Computed values

Within r2SCAN, HfCoP (Pnma) is found to have a mean atomic volume of 13 A^3/atom.

SmAsTe (Pnma) was studied in r2SCAN+rVV10, where its mean atomic volume equals 26 A^3/atom. Experimentally, SmAsTe (Pnma) has a volume of 25.89 Å³/atom (293 K, diffraction).

Within r2SCAN+U, Sr₂CoMnO₅ (Ima2) is found to have a maximum local magnetic moment of 3.23 Bohr magnetons, a magnetization of 0.00 T and an energy change from FM to the most stable non-FM ordering of -95 meV per magnetic atom.

Within HSE06, K₂NiFeO₄ (I4̄) is found to have a calculated lowest direct bandgap of 3.00 eV.